According to r2SCAN, TlGe2Sb (space group I-42d) has a volume per atom of 30 Å³/atom.

At the WC level, PbGe3 (space group P-4m2) shows a volume per atom of 27 Å³/atom.

At the r2SCAN level, perovskite LaLuO₃ shows a volume per atom of 15 Å³/atom.

At the PET-OMat-S+D3(BJ) (machine-learned potential) level, orthorhombic GeHf₃O₈ (space group Immm) shows a volume per atom of 12 Å³/atom.

At the PBEsol level, monoclinic Pb₅Se₄Te (space group C2/m) shows a volume per atom of 29 Å³/atom.

At the r2SCAN level, tetragonal AlAs₄Ga₂In (space group I4̄2m) shows a volume per atom of 24 Å³/atom.

According to r2SCAN, GaVO4 (space group I41/a) has a volume per atom of 12 Å³/atom.

According to HSE06, CoSi (space group Pnma) has a volume per atom of 11 Å³/atom.

At the PBEsol level, monoclinic IMgS₂Sb (space group C2/m) shows a volume per atom of 24 Å³/atom.

At the optPBE-vdW level, tetragonal OTa (space group P4/nmm) shows a volume per atom of 12 Å³/atom. In experiments on OTa (Fm-3m), the volume is 10.50 Å³/atom (diffraction).

According to GAM, hexagonal CdKP (space group P6₃/mmc) has a volume per atom of 29 Å³/atom.

At the MACE-MPA-0 (machine-learned potential) level, tetragonal Al₂Pt₂TaV (space group P4̄m2) shows a volume per atom of 18 Å³/atom.

At the PBEsol level, cubic Cl₆Cs₂KMo (space group Fm3̄m) shows a volume per atom of 31 Å³/atom.

According to HSE06, Ta2Nb3VC3 (space group P3m1) has a volume per atom of 13 Å³/atom.

At the HSE06 level, monoclinic HRbSe (space group P2₁/m) shows a volume per atom of 30 Å³/atom.

According to N12, tetragonal Al₂GeMgN₄ (space group I4̄2m) has a volume per atom of 11 Å³/atom.

According to r²SCAN+SOC, trigonal Al₃CuTa₄ (space group P3m1) has a volume per atom of 17 Å³/atom.

According to r2SCAN, trigonal C₆HfNb₃Si₂ (space group P3m1) has a volume per atom of 13 Å³/atom.

At the PBEsol level, tetragonal AlLiSe₂ (space group I4̄2d) shows a volume per atom of 23 Å³/atom.

According to HSEsol, tetragonal Mg₂Si₂Y (space group P4/mmm) (under biaxial strain of +0.8% in the (001) plane) has a volume per atom of 20 Å³/atom.

At the MACE-MPA-0 (machine-learned potential) level, orthorhombic Al₂GaMn₆Si₃ (space group Immm) shows a volume per atom of 12 Å³/atom.

According to HISS, rhombohedral GaSrZn₂ (space group R3̄m) has a volume per atom of 23 Å³/atom.

At the r2SCAN level, CaF2 (space group Fm-3m) (-1.5% uniaxial strain along [110]) shows a volume per atom of 13 Å³/atom. In experiments on unstrained CaF2 (Fm-3m), the volume is 13.58 Å³/atom (diffraction).

At the r2SCAN level, BaCu3O4 (space group Cmmm) (+3% biaxial strain in the (010) plane) shows a volume per atom of 16 Å³/atom. In experiments on unstrained BaCu3O4 (Cmmm), the volume is 14.97 Å³/atom (diffraction).

At the r2SCAN level, trigonal AlB₅N₆ (space group P3m1) (pressure: 5 GPa) shows a volume per atom of 7 Å³/atom.

According to PBEsol, orthorhombic AgAuF₈Na₂ (space group Fmmm) has a volume per atom of 14 Å³/atom.

According to PET-OMat-S (machine-learned potential), hexagonal Pt₃Rh (space group P6₃/mmc) has a volume per atom of 15 Å³/atom.

At the EAM (force field) level, orthorhombic Au₃Cu₅ (space group Cmmm) (pressure: 12 GPa) shows a volume per atom of 13 Å³/atom.

At the r2SCAN level, Bi2O2S (space group Pnnm) (at 4 GPa) shows a volume per atom of 17 Å³/atom.

According to r2SCAN, AgAu3C4N4S4 (space group Pm) has a volume per atom of 19 Å³/atom.

At the LDA level, palmierite-type Ba₃O₈V₂ shows a volume per atom of 15 Å³/atom. Experiment gives Ba3O8V2 (R-3m) a volume of 15.88 Å³/atom (diffraction).

According to HSE06, tetragonal InSc₂Zr (space group P4/mmm) has a volume per atom of 23 Å³/atom.